In2GaPAs2 (Immm), at 2 GPa by DFT (PBEsol) => calculated band gap 0.0 eV
Ba3HfTi2O9 (Pmm2) by DFT (PBE) (remark: doubtful) => directional harmonic mean hole mass ⟨1/mh*⟩⁻¹ 1.329 m_e
ScInO3 (R3c), +0.5% biaxial strain in the (10-10) plane by MACE-MPA-0 (machine-learned potential) => strain energy 0.496 meV per atom, mean in-plane stress (negative in compression) 1.255 GPa
cubic strontium cobaltite, -3% biaxial strain in the (001) plane, other dimensions held by DFT (PBEsol) => magnetic moment 0.5 μB per atom [expt.: unstrained SrCoO3 (cubic perovskite, Pm-3m): saturation moment per atom = 0.5 μB]
LaGa2 (P6/mmm) by MACE-MPA-0 (machine-learned potential) (remark: without LO-TO splitting) => highest phonon wavenumber at q = 0 (without LO–TO splitting) 223 cm-1
AlSi3 (P-6m2) by DFT (PBEsol) => density of states within about 0.2 eV of the Fermi energy 0.378 states/eV per atom
barium hafnium sulfide (P3m1) by DFT (PBEsol) => lowest zone-center optical phonon frequency (negative if imaginary) 74.70 cm-1
RuFe2Pd (P4/mmm) by MACE-MPA-0 (machine-learned potential) (remark: not the ground state) => elastic stiffness constant C44 108.2 GPa
cubic BaZrO3 (Pm-3m) by DFT (PBEsol) => calculated band gap 3.2 eV [expt.: band gap = 5.3 eV (cubic perovskite)]
Ni2CuAl3 (P4mm), +1.6% uniaxial strain along [001] by DFT (PBEsol) => volume 12 Å3/atom
PtCu2 (P-3m1) by vdW-DF-cx => density of states within about 0.2 eV of the Fermi energy 0.344 states/eV per atom
Ge2O3 (P2_1/c) by LAK => effective mass of electrons 0.94 m_e
NiCo2SiGe (P-6m2), -1.5% biaxial strain in the (0001) plane by SevenNet-l3i5 (machine-learned potential) => volume 12 Å3/atom
hafnium ditelluride (Fd-3m) by DFT (PBEsol) => lowest zone-center optical phonon frequency (negative if imaginary) 51.44 cm-1
Ca2PbP2 (P-4m2) by HSE06 hybrid DFT => calculated band gap 0.5 eV
cubic perovskite calcium hafnate by r2SCAN meta-GGA => effective mass of electrons 0.51 m_e
tantalum (Im-3m) by rSCAN => volume 18 Å3/atom [expt.: volume = 18.01 Å³/atom (diffraction)]
VTa2NbO8 (Cmmm) by revPBE => density of states within about 0.4 eV of the Fermi energy 0.457 states/eV per atom, DOS spin polarization near EF 30.28 %, largest single-site spin moment (m_max) 1.708 μB
molybdenum disulfide, freestanding sheet by r2SCAN meta-GGA => ionization potential (IP) 6.1 eV
lithium indium oxide (P4/mmm), at 15 GPa by vdW-DF2 => volume 10 Å3/atom
CdHgAsF (P-6m2) by PBE+D3(BJ) => density of states within about 0.2 eV of the Fermi energy 0.161 states/eV per atom, ⟨vF⟩ 5.867 10⁵ m/s
TaW2CN2 (P3m1) by MACE-MPA-0 (machine-learned potential) => volume 10 Å3/atom
CrB-type nickel monoboride by PET-MAD-S 1.6 (machine-learned potential) => volume 8 Å3/atom [expt.: volume = 8.02 Å³/atom (diffraction)]
PbZr3O4F6 (Fm-3m), +1.5% biaxial strain in the (001) plane by DFT (PBEsol) => crystal density 6.660 g cm⁻³, avg. NN distance rNN 2.183 Å, minimum first-shell distance around Pb 2.548 Å, maximum first-shell bond length around lead 2.548 Å, lattice strain perpendicular to the (001) planes -1.547 %